Computed values

ZrWMo (space group Imma) by r²SCAN -> V/N 18 Å3/atom
Bi2O3 (bismuth sesquioxide) (space group #164) by r²SCAN -> mass per unit volume 10.10 g/cm³, formation energy with respect to competing phases 104 meV per atom, E_coh per atom 3.80 eV/atom [experiment: Bi2O3 (P21/c): cohesive energy = 3.61 eV per atom (heats of formation); Bi2O3 (α (bismite), P21/c): density = 9.371 g/cm³ (298 K, X-ray density)]
TlCu(CO3)(OH) (space group #176) by r2SCAN+rVV10 (remark: the magnetic order is undecided) -> net magnetic moment μ 0.1 μB/atom
BaIrO3 (space group C2/c) by r²SCAN -> V/N 14 Å3/atom [experiment: BaIrO3 (Pm-3m): volume = 13.79 Å³/atom (diffraction)]
KBa2Ga2F11 (space group #139) by r²SCAN -> formation energy per atom -3.5 eV/atom
MnRuAs (space group #189) by r²SCAN -> formation energy per atom -0.4 eV/atom
KMgAs (space group #129) by r²SCAN -> mass per unit volume 2.86 g/cm³, formation energy with respect to competing phases -123 meV per atom, E_coh per atom 2.66 eV/atom
MnFeGa (space group Pnma) by r2SCAN+DMFT at 600 K with a fixed double counting, paramagnetic -> DMFT gap in the paramagnetic phase 0.0 eV, maximum instantaneous local moment along a single axis (DMFT) 3.26 μ_B, long-lived local magnetic moment (DMFT) 2.92 μ_B
Ti4Ta2C5 (space group #12) by r²SCAN -> incompressibility 231 GPa
GaOF (space group #62) by derived from G₀W₀@r2SCAN -> theoretical minimum direct G0W0 band gap without excitonic effects 5.92 eV
ZrFe6Ge4 (space group #166) by r2SCAN+DMFT at 600 K with a fixed double counting -> smaller of the magnetic-ion shares of the valence and conduction band edge states in DMFT, taken as 0 when no gap exists or a wide band sets it 0.00 %
Zr6ZnO (space group #2) by the RPA on the bulk modulus (on r2SCAN's orbitals) -> B_0 (RPA) 112.4 GPa
Li2CrO3 (space group #15) by r2SCAN+U -> largest site-resolved magnetic moment 1.57 μ_B, magnetization 0.00 T, FM stabilisation energy against the most favourable competing order -2 meV per magnetic atom
Al2Si2O7 (space group #15) by r²SCAN -> V/N 11 Å3/atom
Ge2Se3 (space group #166) by vdW-DF-cx -> net magnetic moment μ 0.0 μB/atom
HgInAsSe (space group #160) by r2SCAN+rVV10 -> mass per unit volume 6.83 g/cm³, formation energy with respect to competing phases 24 meV per atom, E_coh per atom 2.61 eV/atom, DOS at the Fermi level 0.00 per eV per atom
(20-1) Ca5(BO3)3F surface (space group #8) by r²SCAN -> surface energy γ 0.7 J/m²
double perovskite strontium copper tellurate by G₀W₀@HSE06 -> spin-conserving E_g^dir (G0W0/HSE06) 4.70 eV, CBM exchange splitting (G0W0, HSE06 starting point) 0.00 eV, bandgap from single-shot GW on top of HSE06 4.64 eV, splitting between majority- and minority-spin valence band edges in HSE06-based G0W0 0.00 eV
ye'elimite (tetracalcium trialuminate sulfate) (space group #217), (211) surface plane by r²SCAN (remark: may be polar) -> surface energy γ 1.5 J/m²
NaGdO2 (space group #141) by HSE -> theoretical E_gap 5.5 eV
AlSbO3 (space group #148) by AFQMC on cohesion (against r2SCAN) -> cohesive energy correction ΔE_coh from AFQMC 0.00 eV/atom
As2Se2S (space group C2/m), (100) surface by r2SCAN+rVV10 -> ionization potential (IP) 5.4 eV
(10-14) Pb4SnSe5 surface (space group #166) by r2SCAN+rVV10 -> surface energy γ 0.4 J/m²
AlV3O9 (space group C2/c) by r2SCAN+U -> V/N 15 Å3/atom
(013) La3Ni4Si4 surface (space group #71), no spin by r²SCAN -> work function φ 2.9 eV
Ba2TeSe2 (space group #139) by HSE -> theoretical E_gap 2.0 eV
Na2BeF4 (disodium tetrafluoroberyllate) (space group #14) by r²SCAN -> mass per unit volume 2.57 g/cm³, formation energy with respect to competing phases -28 meV per atom, E_coh per atom 4.60 eV/atom [experiment: density = 2.477 g/cm³ (γ', monoclinic, 293 K, pycnometry)]
NaSrNiH6 (space group #216) by r²SCAN -> V/N 10 Å3/atom
Pa3Ge (space group #221) by r²SCAN -> shear modulus 59 GPa, Young's modulus 152 GPa
SrPd4Si (space group #191) by r²SCAN -> net magnetic moment μ 0.0 μB/atom
CaVTeO6 (space group P-31c) by r2SCAN+DMFT at 600 K -> smaller of the magnetic-ion shares of the valence and conduction band edge states in DMFT, taken as 0 when no gap exists or a wide band sets it 80 %
BaRh2 (space group Fd-3m) by r²SCAN -> net magnetic moment μ 0.2 μB/atom